Computed values

When CsRbKIrBr6 (F-43m) is calculated with rev-vdW-DF2, the cell volume per atom is 35 A^3/atom.
We ran DFT-PBEsol on Ga3AlPN3 (Pm) and found that its cell volume per atom is 13 A^3/atom.
We ran r2SCAN-L on MgCu2Ga (P4/mmm) and found that its cell volume per atom is 14 A^3/atom.
When Pd4S3O (I-42m) is calculated with DFT-PBEsol, the cell volume per atom is 17 A^3/atom.
When TiNb2Ta2N5 (P3m1) is calculated with DFT-PBEsol, the cell volume per atom is 10 A^3/atom.
We ran DFT-HSE06 on Ag3Pt (I4/mmm) and found that its cell volume per atom is 17 A^3/atom.
When SnZrPb2O7 (C2) is calculated with MACE-MPA-0 (machine-learned potential), the cell volume per atom is 15 A^3/atom.
In experiments on GeS2 (I-42d), the volume is 22.88 Å³/atom (diffraction). We ran PET-MAD-S 1.6 (machine-learned potential) on germanium(IV) sulfide (P3121) and found that its cell volume per atom is 23 A^3/atom.
We ran BEEF-vdW on Ba2SrH3O3Br3 (R3) and found that its cell volume per atom is 23 A^3/atom.
Experiment gives unstrained CaO (Fm-3m) a volume of 13.95 Å³/atom (298 K, diffraction). When calcia (biaxial ε∥ = -2%, (110) plane) is calculated with PET-OMat-S+D3(BJ) (machine-learned potential), the cell volume per atom is 13 A^3/atom.
Measurements on CoF3 (R-3c) find a volume of 12.09 Å³/atom (diffraction). When cobalt(III) fluoride (R-3c) is calculated with DFT-r2SCAN, the cell volume per atom is 12 A^3/atom.
We ran optB86b-vdW on YZrPtPd (F-43m) and found that its cell volume per atom is 20 A^3/atom.
When Ge3C (P3m1) (biaxial ε∥ = -1.6%, (10-10) plane) is calculated with r2SCAN+rVV10, the cell volume per atom is 17 A^3/atom.
We ran BEEF-vdW on La4Mg3Ga (R-3m) (at 3 GPa) and found that its cell volume per atom is 28 A^3/atom.
When SrLi2SiTe4 (I-42m) (biaxial ε∥ = +0.8%, (001) plane) is calculated with DFT-HSE06, the cell volume per atom is 30 A^3/atom.
Experiment gives Bi2O3 (P21/c) at ambient pressure a volume of 16.47 Å³/atom (diffraction). When α-bismuth trioxide (P21/c) (at 10 GPa) is calculated with DFT-PBEsol, the cell volume per atom is 15 A^3/atom.
When ZrAgIn (P63/mmc) is calculated with SevenNet-l3i5 (machine-learned potential), the cell volume per atom is 21 A^3/atom.
We ran DFT-r2SCAN on CoNiSn4 (P4/mmm) and found that its cell volume per atom is 20 A^3/atom.
When RuPd5 (P-62m) (+3% uniaxial strain parallel to [11-20]) is calculated with DFT (LDA), the cell volume per atom is 14 A^3/atom.
When In2BP3 (I-4m2) is calculated with TPSS, the cell volume per atom is 21 A^3/atom.
We ran r2SCAN+D3(BJ) on Ra2AsI (R-3m) (-2% uniaxial strain along [11-20]) and found that its cell volume per atom is 45 A^3/atom.
When AgCuGa2Te3S (Cm) is calculated with BEEF-vdW, the cell volume per atom is 28 A^3/atom.
We ran SG4 on rhenium triboride (R-3m) and found that its cell volume per atom is 9 A^3/atom.
When Zr6NiIn2 (P-62m) is calculated with HSE12, the cell volume per atom is 22 A^3/atom.
When Mg6SeSTe4 (C2/m) is calculated with DFT-r2SCAN, the cell volume per atom is 24 A^3/atom.
We ran rVV10 on ordered InI0.5Br0.5 (P-1) and found that its cell volume per atom is 41 A^3/atom.
When Cd4SSe2Te (Pmm2) is calculated with HISS, the cell volume per atom is 29 A^3/atom.
When cobalt carbodiimide (P63/mmc) (biaxial ε∥ = -1%, (0001) plane) is calculated with DFT-r2SCAN, the cell volume per atom is 9 A^3/atom.
When Cs2CdS2 (Ibam) is calculated with DFT (LDA), the cell volume per atom is 32 A^3/atom.
When SrTiN2 (I-42d) is calculated with optB88-vdW, the cell volume per atom is 16 A^3/atom.
We ran DFT-HSE06 on Hf8Fe3Ni (P422) and found that its cell volume per atom is 18 A^3/atom.
When InAlPBi (Pmc21) is calculated with optB88-vdW, the cell volume per atom is 29 A^3/atom.